{"compound": "BaNCOI", "space_group": "Pnma, #62", "system": "P_C, substitution level 1/8", "method": "HSE06", "length of lattice vector a [angstrom]": 8.652, "lattice constant b [angstrom]": 4.660, "unit-cell parameter c [angstrom]": 12.09, "average distance from the dopant site to its 2 nearest neighbors [angstrom]": 1.521, "change in average atomic volume [%]": 0.997}
{"compound": "PtMn₃", "space_group": "Pm3̄m, #221", "system": "Ru_Mn, Ru doping level: 16.7%", "method": "PBEsol", "remark": "doubtful", "length of lattice vector a [angstrom]": 3.672, "average distance from the dopant site to its 12 nearest neighbors [angstrom]": 2.597, "change in average atomic volume [%]": 6.798}
{"compound": "InIr₄Ti₃", "space_group": "P4/mmm, #123", "method": "r2SCAN", "length of lattice vector a [angstrom]": 4.147, "unit-cell parameter c [angstrom]": 7.122}
{"compound": "Heusler MnCo2Si", "space_group": "Fm-3m", "system": "Re substituting for Co, 1 in 16", "method": "PBEsol", "length of lattice vector a [angstrom]": 5.588, "average distance from the dopant site to its 8 nearest neighbors [angstrom]": 2.479, "change in average atomic volume [%]": 1.515}
{"compound": "La₂OSeF₂", "space_group": "R3̄m, #166", "method": "r2SCAN", "length of lattice vector a [angstrom]": 4.154, "unit-cell parameter c [angstrom]": 44.64, "experiment": "a = 4.181, c = 44.782 Å (single crystal, single-crystal X-ray diffraction)"}
{"compound": "Co3NiSi8", "space_group": "P4/mmm", "system": "Bi substituting for Si (next to 2 Co and 2 Ni), 1 in 32", "method": "r2SCAN", "length of lattice vector a [angstrom]": 3.791, "unit-cell parameter c [angstrom]": 10.77, "average distance from the dopant site to its 4 nearest neighbors [angstrom]": 2.472, "change in average atomic volume [%]": 2.563}
{"compound": "NiN₂S₂", "space_group": "C2/m, #12", "method": "r2SCAN+D3(BJ)", "length of lattice vector a [angstrom]": 5.743, "lattice constant b [angstrom]": 3.312, "conventional unit-cell parameter β [°]": 93.83}
{"compound": "RhSbSe₄", "space_group": "C2/m, #12", "method": "HSE06+D3", "length of lattice vector a [angstrom]": 12.10, "lattice constant b [angstrom]": 3.713, "unit-cell parameter c [angstrom]": 6.400, "density ρ [g/cm³]": 6.352, "mean nearest-neighbor separation [angstrom]": 2.504, "conventional unit-cell parameter β [°]": 100.5}
{"compound": "LaMg₉Ca₂", "space_group": "C2/m, #12", "system": "Cu_Mg (site 3 of 3), substitution level 1/27", "method": "r2SCAN", "length of lattice vector a [angstrom]": 10.51, "lattice constant b [angstrom]": 6.163, "unit-cell parameter c [angstrom]": 10.50, "average distance from the dopant site to its 7 nearest neighbors [angstrom]": 2.888, "change in average atomic volume [%]": -1.972}
{"compound": "SnK₄O₄", "space_group": "P1̄, #2", "system": "Ca_K (site 4 of 4), substitution level 1/16", "method": "r2SCAN", "length of lattice vector a [angstrom]": 6.601, "lattice constant b [angstrom]": 6.463, "unit-cell parameter c [angstrom]": 9.677, "average distance from the dopant site to its 5 nearest neighbors [angstrom]": 2.396, "change in average atomic volume [%]": -1.520}
{"compound": "NiUB₄", "space_group": "I4/mmm, #139", "method": "PBEsol", "length of lattice vector a [angstrom]": 7.392, "unit-cell parameter c [angstrom]": 8.425}
{"compound": "SnGe₂Si₃N₈", "space_group": "Imm2, #44", "system": "C_N (next to 2 Ge and 2 Si), substitution level 1/16", "method": "r2SCAN", "length of lattice vector a [angstrom]": 5.762, "lattice constant b [angstrom]": 5.762, "unit-cell parameter c [angstrom]": 8.192, "average distance from the dopant site to its 4 nearest neighbors [angstrom]": 1.978, "change in average atomic volume [%]": 0.998}
{"compound": "AgFr₂F₆", "space_group": "Fm3̄m, #225", "method": "r2SCAN", "length of lattice vector a [angstrom]": 9.237}
{"compound": "Hf4N3", "space_group": "R3m", "system": "H substituting for N (site 2 of 3), 8.33% H", "method": "PBEsol", "length of lattice vector a [angstrom]": 3.166, "unit-cell parameter c [angstrom]": 31.23, "average distance from the dopant site to its 6 nearest neighbors [angstrom]": 2.279, "change in average atomic volume [%]": -0.074}
{"compound": "B2 AlCo", "space_group": "Pm3̄m, #221", "system": "As_Al, As doping level: 25%", "method": "r2SCAN", "length of lattice vector a [angstrom]": 2.842, "average distance from the dopant site to its 8 nearest neighbors [angstrom]": 2.462, "change in average atomic volume [%]": 2.271}
{"compound": "Ni₂PO₅", "space_group": "Fddd, #70", "system": "S_P, substitution level 1/4", "method": "PBEsol", "length of lattice vector a [angstrom]": 7.483, "lattice constant b [angstrom]": 7.502, "unit-cell parameter c [angstrom]": 11.75, "average distance from the dopant site to its 4 nearest neighbors [angstrom]": 1.484, "change in average atomic volume [%]": 1.010}
{"compound": "Ni₇Ca₃B₂", "space_group": "C2/m, #12", "method": "r2SCAN", "length of lattice vector a [angstrom]": 8.838, "lattice constant b [angstrom]": 5.101, "unit-cell parameter c [angstrom]": 7.625}
{"compound": "Y₅CS₅", "space_group": "P1̄, #2", "method": "r2SCAN", "length of lattice vector a [angstrom]": 5.450, "lattice constant b [angstrom]": 6.723, "unit-cell parameter c [angstrom]": 7.668}
{"compound": "SnGe₂SSe₂", "space_group": "P3m1, #156", "method": "r2SCAN", "length of lattice vector a [angstrom]": 3.952, "unit-cell parameter c [angstrom]": 21.56}
{"compound": "MgIrP", "space_group": "Pnma", "method": "r2SCAN", "length of lattice vector a [angstrom]": 6.387, "lattice constant b [angstrom]": 3.887, "unit-cell parameter c [angstrom]": 7.158, "density ρ [g/cm³]": 9.252, "mean nearest-neighbor separation [angstrom]": 2.464, "minimum interatomic distance [angstrom]": 2.348}
{"compound": "Mn2B", "space_group": "I4/mcm", "method": "PBEsol", "length of lattice vector a [angstrom]": 5.012, "unit-cell parameter c [angstrom]": 4.062, "density ρ [g/cm³]": 7.855, "mean nearest-neighbor separation [angstrom]": 2.106, "minimum interatomic distance [angstrom]": 2.031, "experiment": "a = 5.149, c = 4.209 Å (tetragonal), density = 7.2 g/cm³ (tetragonal, 298 K)"}
{"compound": "wolframite-type NbScO₄", "system": "Au_Nb, substitution level 1/4", "method": "HSE06", "length of lattice vector a [angstrom]": 4.782, "lattice constant b [angstrom]": 5.652, "unit-cell parameter c [angstrom]": 5.127, "average distance from the dopant site to its 6 nearest neighbors [angstrom]": 1.987, "change in average atomic volume [%]": -0.135}
{"compound": "In₆P₅As", "space_group": "Pmm2, #25", "system": "Ru_In (site 4 of 4), substitution level 1/12", "method": "r2SCAN", "length of lattice vector a [angstrom]": 4.183, "lattice constant b [angstrom]": 12.45, "unit-cell parameter c [angstrom]": 5.898, "average distance from the dopant site to its 4 nearest neighbors [angstrom]": 2.326, "change in average atomic volume [%]": -2.281}
{"compound": "Ti₇As₂S₂", "space_group": "Imm2, #44", "method": "r2SCAN", "length of lattice vector a [angstrom]": 3.359, "lattice constant b [angstrom]": 12.97, "unit-cell parameter c [angstrom]": 7.732}